* Mo3S2Se4Te2Ti (space group P3m1): PBEsol (remark: doubtful: the smearing may have much effect on the result) maximum local spin moment 0.000 μB
* Sr3Fe3Si2NbO14 (space group P321), spins parallel: LDA (remark: doubtful: the cell isn't fully relaxed) maximum local spin moment 3.870 μB; vs experiment: Sr3Fe3Si2NbO14 (P321): ordered moment = 3.87 μB (for Fe, 1.8 K, neutron powder diffraction)
* RbCrTeO6 (space group P312), at 10 GPa: r2SCAN+SOC maximum local spin moment 1.120 μB, highest atom-resolved orbital moment mL in absolute value 0.004 μB
* Al2MnO6Ti (space group R3), -0.5% biaxial strain parallel to (0001): PBEsol (remark: not the ground state) maximum local spin moment 4.016 μB, energy relative to the unstrained structure 0.691 meV per atom, average in-plane stress (tensile positive) -2.370 GPa
* MoSe6VW (space group P3m1): PBEsol maximum local spin moment 0.000 μB
* CmO2 (space group Fm-3m), -1% biaxial strain parallel to (111): PBEsol+SOC maximum local spin moment 5.628 μB, highest atom-resolved orbital moment mL in absolute value 0.671 μB
* FNiO3Pb2 (space group P4/nmm): optB86b-vdW maximum local spin moment 0.183 μB
* CsScMnI6 (space group P312), -3% biaxial strain in the (0001) plane: PBEsol+SOC maximum local spin moment 4.288 μB, highest atom-resolved orbital moment mL in absolute value 0.030 μB